First-principles data

Compound, Symmetry, Theory, Result, measured
tavorite LiFe(SO4)F, -, r2SCAN+U, mean Bader charge (Li) 0.92 e; mean Bader charge (Fe) 1.60 e; mean Bader charge (S) 4.09 e; mean Bader charge (O) -1.45 e; mean Bader charge (F) -0.82 e, -
EuOBr, P4/nmm, r2SCAN+rVV10, magnetic moment 2.00 μB/atom, -
CuCr2Se4, Fd-3m, DFT (r2SCAN), shear modulus 31.1 GPa; Young's modulus 82.7 GPa; Poisson ratio 0.33; density 5.75 g/cm³; hydrostatic bulk modulus 80.2 GPa; universal anisotropy index 0.02, "density 5.818 g/cm³ (spinel, ceramic, X-ray density), bulk modulus 82 GPa (powder, 300 K, diamond-cell X-ray diffraction in helium)"
Ac3Cu2MnO9, P-3m1, r2SCAN+U, volume 12.1 Å³/atom, -
Zr4NbRh3, P4/mmm, DFT (r2SCAN), states at the Fermi level 0.75 per eV per atom, -
NaLi2LaP2, P-3m1, DFT (r2SCAN), electron effective mass 0.54 m_e, -
NiNCl2, C2/m, r2SCAN+U+rVV10, hole mass within layers 1.6 m_e; hole density of states mass 3.6 m_e; effective density of valence states at 300 K 1.7e+20 per cm³; distance to the next valence band of its spin 0.00 eV; distance to the valence top of the other spin 0.66 eV, -
Cu(C4H4N2)(SCN), P21, r2SCAN+rVV10, mean Bader charge (Cu) 0.72 e; mean Bader charge (C) 0.31 e; mean Bader charge (N) -0.95 e; mean Bader charge (H) 0.11 e; mean Bader charge (S) 0.13 e, -